DFT results

formula, space group, system, method, remark, result, measured
tetragonal Hf3Zr4SiO16, "P-42m, No. 111", -, HSE, -, volume 11 Å3/atom, -
orthorhombic CaTe2, "Pnnm, No. 58", (121) surface, r²SCAN, perhaps lowered by a distortion, surface formation energy 0.4 J m⁻², -
tetragonal ZnBe31O32, "I-4m2, No. 119", (101) surface, r²SCAN, may be polar, surface formation energy 2.6 J m⁻², -
rhombohedral BiAlSe2, "R-3m, No. 166", (01-18) surface, r²SCAN, -, surface formation energy 0.3 J m⁻², -
monoclinic Sr3LaBi3, "C2, No. 5", -, r2SCAN+rVV10, -, volume 36 Å3/atom, -
HfGe4S6, R3c, -, r2SCAN+rVV10, -, magnetic moment per atom 0.0 μ_B/atom, -
Bi2Ti4O11, C2/c, -, r²SCAN, -, magnetic moment per atom 0.0 μ_B/atom, -
monoclinic Sr2BiSnO6, "P21/c, No. 14", -, r²SCAN, -, root-mean-square Fermi speed ⟨v_F²⟩^(1/2) 3.77 10⁵ m/s; plasma frequency along the a axis 2.02 eV; ωp (E ∥ b) 2.45 eV; ωp (E ∥ c) 2.17 eV, -
tetragonal SnV4O9, "P4/n, No. 85", -, r2SCAN+U, -, shear modulus μ 40.4 GPa; Young's modulus E 97.2 GPa, -
orthorhombic MgGaON, "Pca21, No. 29", -, "r2SCANh, of the electrons alone, at long wavelengths", -, double refraction 0.102; index of refraction 1.966, -
monoclinic GePN3, "Cc, No. 9", -, evGW0, -, calculated band gap 6.2 eV, -
Hf4Ti2RhIr5Bi2Sb4, P-4m2, -, r²SCAN, -, bulk modulus B0 160 GPa, -
cubic SnTe3O8, "Ia-3, No. 206", gap: G0W0, the Bethe-Salpeter equation (on r2SCAN's bands), -, "BSE-calculated electron–hole binding energy of the lowest-lying spin-singlet exciton 0.556 eV; energy offset ΔE of the lowest optically bright exciton from the lowest singlet state 42 meV; splitting between the lowest singlet and the first non-dark singlet 42 meV; total oscillator strength per unit volume of the lowest-energy bright exciton 3.60 per nm³; f_osc (first bright exciton, optimal polarization) 3.6 per nm³", -
monoclinic Sb4O5Cl2, "P21/c, No. 14", -, r2SCAN+rVV10, -, shear modulus μ 18 GPa; Young's modulus E 48 GPa, -
rhombohedral Mg2Mo3O8, "R3m, No. 160", -, r²SCAN, -, volume 11 Å3/atom, "Mg2Mo3O8 (P63mc): volume = 10.93 Å³/atom (293 K, diffraction)"
cubic K3Ba4AgHf4Ta4O24, "P-43m, No. 215", -, r²SCAN, -, bulk modulus B0 187 GPa, -